Simulation summary

4H-copper (P6_3/mmc, No. 194) by PBEsol (remark: without LO-TO splitting) → maximum zone-center phonon frequency (no LO-TO splitting) 258 1/cm
R8 elemental silicon, under biaxial strain of +2% in the (0001) plane by LDA (remark: without LO-TO splitting) → maximum zone-center phonon frequency (no LO-TO splitting) 460 1/cm; vs measured: unstrained Si (diamond cubic, Fd-3m): highest zone-centre phonon 520 cm⁻¹ (single crystal, micro-Raman)